Simulation summary

When MgSc2Zr (P4/mmm) is calculated with LDA (remark: without LO-TO splitting), the highest zone-center phonon is 248 cm⁻¹.
When cubic barium lutetium iron oxide (Ba2LuFeO6) (Fm-3m, cubic) is calculated with AM05 (remark: not the ground state), the largest spin moment on one atom is 2.277 μB.
When tetragonal tin silicide (SnSi5) (I-4m2, tetragonal) is calculated with GW (G₀W₀@HSE06), the calculated band gap is 0.94 eV.
We ran vdW-DF on cubic ordered Hf0.5Zr0.5Cu2 (F-43m, cubic) and found that its density of states within about 0.2 eV of the Fermi level is 1.493 states/eV per atom.
We ran PBEsol+D3(BJ) on trigonal AlSiO3 (P-31m, trigonal) and found that its formation energy is -2.84 eV per atom.
When rhombohedral Ge9C (R3m, rhombohedral) (ε_[0001] = +0.8%, uniaxial) is calculated with GFN1-xTB (tight binding), the density of states within about 0.2 eV of the Fermi level is 0.123 states/eV per atom, the energy relative to the unstrained cell is 0.467 meV/atom and the uniaxial stress, positive in tension is 0.907 GPa.
When orthorhombic indium selenide (InSe) (Pnnm, orthorhombic) is calculated with GGA-PBEsol (remark: doubtful: it relaxed to a cell whose proportions differ from the given one's by over 8%), the lowest optical phonon at the zone centre (negative if imaginary) is 35.10 cm⁻¹, the mean electronic relative permittivity is 14.54 and the long-wavelength refractive index (mean over directions) is 3.813. In the lab, InSe (R3m) shows an electronic permittivity of 7.4 (in the basal plane).
We ran r²SCAN on hexagonal close-packed Ag and found that its resistivity times mean free path, ρλ (along c) is 8.781 10⁻¹⁶ Ω m².
When tetragonal Hf4NiAl intermetallic (I422, tetragonal) is calculated with mBEEF, the formation energy is -0.27 eV per atom.
We ran GGA-PBEsol on hexagonal WSi2 (P6_222, hexagonal) and found that its volume is 13.3 Å³ per atom. When WSi2 (I4/mmm) is measured, the volume is 13.48 Å³/atom (diffraction).
When orthorhombic In2Al3As3P2 (Imm2, orthorhombic) is calculated with r2SCANh, the calculated smallest direct gap is 2.080 eV.
We ran r2SCAN+D3(BJ)-ATM+SOC on triclinic Hg3As2Br2 (P-1, triclinic) and found that its formation energy is -0.36 eV per atom.
When RhPtNiAl3 (P3m1) is calculated with BEEF-vdW, the density of states within about 0.2 eV of the Fermi level is 0.524 states/eV per atom.
When trigonal Al2Tl2SSe3 (P3m1, trigonal) (ε_biax = -3% in the (0001) plane) is calculated with PET-OMat-S (machine-learned potential), the volume is 22.6 Å³ per atom.
When Ag2ZnSnS4 (Pc) (+1.5% biaxial strain in the (001) plane, other dimensions held) is calculated with GGA-PBEsol, the energy relative to the unstrained cell is 4.423 meV/atom and the mean in-plane stress, positive in tension is 2.054 GPa.
When orthorhombic Sr2SiO4 (Fddd, orthorhombic) is calculated with PBE0+SOC, the calculated smallest direct gap is 6.661 eV, the shear modulus (Hill average) is 33.66 GPa, the Young's modulus (Hill average) is 89.86 GPa, the Poisson's ratio (Hill average) is 0.335, the longitudinal speed of sound in a polycrystal is 5.682 km/s and the transverse speed of sound in a polycrystal is 2.832 km/s.